1. CoMnTi [#74]: GGA-PBE heat of formation -0.3 eV atom⁻¹
2. SrTlCs$_2$Br$_5$ [#46]: r²SCAN net magnetic moment μ 0.0 μ_B/atom
3. InAg$_2$Gd [#225]: GGA-PBE cell volume per atom 22 Å3/atom; vs measured: volume 21.12 Å³/atom (diffraction)
4. MoPbCa$_2$O$_6$ [#63]: r²SCAN heat of formation -2.5 eV atom⁻¹
5. trititanium tetranitride [#13]: r²SCAN heat of formation -1.6 eV atom⁻¹
6. T′-La2PdO4 [I4/mmm]: r2SCAN+rVV10 heat of formation -2.9 eV atom⁻¹
7. YHTe [#187]: r2SCAN+rVV10 ρ 6.22 g/cm^3, decomposition energy (negative if stable) -107 meV per atom, E$_{coh}$ 4.43 eV atom⁻¹
8. TaI$_4$Br [#59]: HSE calculated E$_{gap}$ 2.3 eV
9. In$_2$Cs$_3$Cl$_9$ [#167]: r2SCAN+rVV10 net magnetic moment μ 0.0 μ_B/atom
10. MgXeF$_4$ [#123]: GGA-PBE ρ 2.87 g/cm^3, decomposition energy (negative if stable) 239 meV per atom, E$_{coh}$ 2.84 eV atom⁻¹, density of states at the Fermi energy 0.16 per eV per atom
11. monoclinic double perovskite MnNiLu$_2$O$_6$: r2SCAN+U largest local moment 2.70 μ_B, spontaneous magnetization 0.55 T, energetic preference for ferromagnetism over the lowest-lying alternative ordering 4 meV per magnetic atom; vs measured: saturation moment per atom 0.52 μB (2.5 K, magnetometry)
12. HgZnF4 [Cmmm]: HSE cell volume per atom 14 Å3/atom